DFT results

1. Ca2Au2Sn (Immm): r²SCAN dNN(Au–Au) 2.75 Å, first-neighbor distance r(Au–Sn) 2.89 Å, first-neighbor distance r(Ca–Au) 3.11 Å
2. VCr2O5 (I41/amd): r²SCAN+U shear elastic modulus 74.8 GPa, Young modulus 197 GPa, Poisson ratio (ν) 0.32, crystallographic density Dx 4.11 g/cc, bulk modulus B 176 GPa, universal anisotropy factor AU 0.26
3. Al2PdLi (Fm-3m): r²SCAN R at λ = 450 nm 45 %, R at λ = 550 nm 23 %, R at λ = 633 nm 32 %, R at λ = 650 nm 48 %
4. AlRu2Y2 (Cmce): r²SCAN unscreened Drude plasma energy 3.10 eV, smallest principal Drude plasma energy ħω_p 2.88 eV, lowest volume plasmon energy Ep 13.19 eV, LSPR quality factor −ε′/ε″ (λ = 633 nm) 0.08, αs (opaque sample) 43 %, light transmittance τv of a 10 nm layer 25 %
5. CuYSe2 (P1): r²SCAN number of electrons in occupied 4d states per Y atom 1.8, number of electrons in occupied 3d states per Cu atom 9.8, mean energy of the filled copper 3d states measured from the valence band edge -1.83 eV, number of electrons in occupied 4p states per Se atom 4.8, mean energy of the filled selenium 4p states measured from the valence band edge -2.93 eV
6. Nb2La5O12 (C2/m): r²SCAN Vzz at the Nb nucleus -7.97 ×10²¹ V/m², EFG asymmetry (Nb) 0.29, Nb NQCC (absolute value) 61.7 MHz, maximum niobium nuclear quadrupole resonance (NQR) frequency 10.2 MHz
7. BeZnS2 (R3m): r²SCAN K/G 1.84, vl 6.62 km s⁻¹, shear-wave speed cs 3.72 km s⁻¹, vm 4.14 km s⁻¹, ΘD 479 K, amorphous limit of the lattice thermal conductivity 1.2 W/mK
8. NbCo4Ru (F-43m): r²SCAN bare plasma frequency ωpl 3.13 eV, square root of the mean-square Fermi velocity 2.54 ×10⁵ m/s, ρ·λ 14.4 ×10⁻¹⁶ Ω m², spin polarisation of the current 48 %
9. Er2TbRb3S6 (C2/m): r²SCAN+rVV10 electron DOS effective mass 1.3 m_0, effective density of states for electrons at T = 300 K 3.8e+19 cm⁻³, E_CB2 − E_CB1 0.51 eV, effective hole mass 0.89 m_0, mdh* 1.7 m_0, Nv at 300 K 5.8e+19 cm⁻³
10. Pt3HfLa2Ge4 (P-4m2): r²SCAN imaginary part of the interband dielectric function at 3 eV 12, imaginary part of the interband dielectric function at 5 eV 8.8
11. TiHf2N2 (Pnma): r²SCAN Hf 5d projected DOS at the Fermi level (states/eV per Hf atom) 0.40, Ti 3d projected DOS at the Fermi level (states/eV per Ti atom) 0.68, N 2p projected DOS at the Fermi level (states/eV per N atom) 0.073
12. Ni3CoSe6 (R3): r²SCAN Vzz at the Co nucleus -0.02 ×10²¹ V/m²
13. ThCa2H8 (Immm): r²SCAN me* along a 0.44 m_0, electron m* (∥ b) 0.76 m_0, electron effective mass along c 5.1 m_0
14. AlFeCr (I4mm): r²SCAN magnetization M 0.0 μB/atom
15. Ac2KCl7 (R-3m): r²SCAN+rVV10 ΔHf -2.8 eV/atom
16. MnZn3O4 (Pmn21): r²SCAN+U pressure coefficient of the band gap dE_g/dP 0.6 meV/GPa, theoretical volumetric deformation potential of the energy gap -0.08 eV, theoretical derivative of the smallest direct gap with respect to ln V -0.08 eV, slope of ln(magnetic moment) vs. ln(volume) 0.00, bulk modulus B 142 GPa
17. CrBiO3 (P21/c): HSE06 largest absolute integrated magnetization in any Cr atomic sphere 2.39 μB; vs lab value: CrBiO3 (C2/c): ordered moment = 2.55 μB (for Cr, by neutron diffraction)
18. LaCu12Be (Fm-3c): r²SCAN real part of the dielectric function at 633 nm -13, imaginary part of the dielectric function at 633 nm 12
19. In2RhNi (P4/mmm): r²SCAN resistivity–mean free path product along the worst axis 16.9 ×10⁻¹⁶ Ω m²
20. Sc4CSeS2 (P2/m): r²SCAN position of the reflectivity dip 650 nm, reflectivity at the dip 21 %
21. AlGaFe6 (P4/mmm): r²SCAN number of electrons in occupied 3d states per Fe atom 6.8, mean energy of the filled iron 3d states measured from the Fermi level -2.62 eV, number of electrons in occupied 4s states per Ga atom 1.3, mean energy of the filled gallium 4s states measured from the Fermi level -7.54 eV, number of electrons in occupied 4p states per Ga atom 2.7, mean energy of the filled gallium 4p states measured from the Fermi level -4.01 eV
22. Na3Sc2RuO6 (C2/m): r²SCAN electron DOS effective mass 10 m_0, effective density of states for electrons at T = 300 K 8.1e+20 cm⁻³, energy difference from the first conduction band to the next with the same spin 1.86 eV, separation between Ec↑ and Ec↓ 1.65 eV, effective hole mass 4.3 m_0, mdh* 3.8 m_0
23. RhRuTi2 (Fm-3m): r²SCAN CIELAB lightness 76, CIELAB a* 2, CIELAB b* -4, CIELAB chroma C* 4
24. C12H18N2O2 (P21/c): r²SCAN+rVV10 electron DOS effective mass 11 m_0, effective density of states for electrons at T = 300 K 9e+20 cm⁻³, E_CB2 − E_CB1 0.00 eV, effective hole mass 7.5 m_0, mdh* 7.8 m_0, Nv at 300 K 5.4e+20 cm⁻³
25. Sc3GeN (Pm-3m): r²SCAN R at λ = 450 nm 36 %, R at λ = 550 nm 30 %, R at λ = 633 nm 40 %, R at λ = 650 nm 45 %
26. C12H24MnN10O8 (P-1): r²SCAN+rVV10 average Bader volume of Mn 10.3 Å^3, average Bader volume of C 9.3 Å^3, average Bader volume of O 19.0 Å^3, average Bader volume of N 13.5 Å^3, average Bader volume of H 3.2 Å^3
27. NiTiSnSe3 (P21/m): r²SCAN+rVV10 imaginary part of the interband dielectric function at 0.5 eV 10, imaginary part of the interband dielectric function at 0.75 eV 8.6, imaginary part of the interband dielectric function at 1 eV 22, imaginary part of the interband dielectric function at 1.25 eV 22, imaginary part of the interband dielectric function at 1.5 eV 16, imaginary part of the interband dielectric function at 2 eV 12
28. Ce2CsBr6 (P-31m): r²SCAN+U valence band edge splitting ΔEv between spin channels 4.67 eV, fully spin-polarised energy range at the bottom of the conduction band 0.71 eV
29. SnZn5Y6 (Cmmm): r²SCAN number of electrons in occupied 5p states per Sn atom 3.3, mean energy of the filled tin 5p states measured from the Fermi level -2.33 eV
30. InMgRbO3 (Cmcm): r²SCAN Mg NQCC (absolute value) 1.29 MHz, maximum magnesium nuclear quadrupole resonance (NQR) frequency 0.370 MHz, Vzz at the In nucleus -5.19 ×10²¹ V/m², EFG asymmetry (In) 0.03, In NQCC (absolute value) 96.8 MHz, maximum indium nuclear quadrupole resonance (NQR) frequency 16.1 MHz
31. GaNi8Sc3 (R3m): r²SCAN Sc 3d projected DOS at the Fermi level (states/eV per Sc atom) 0.56, Ni 3d projected DOS at the Fermi level (states/eV per Ni atom) 0.77, Ga 4s projected DOS at the Fermi level (states/eV per Ga atom) 0.063, Ga 4p projected DOS at the Fermi level (states/eV per Ga atom) 0.60
32. Zn6Ti5Mg (Immm): r²SCAN (remark: metallic, and in good metals electrons carry most of the heat) K/G 1.86, vl 5.53 km s⁻¹, shear-wave speed cs 3.10 km s⁻¹, vm 3.45 km s⁻¹, ΘD 411 K, amorphous limit of the lattice thermal conductivity 1.0 W/mK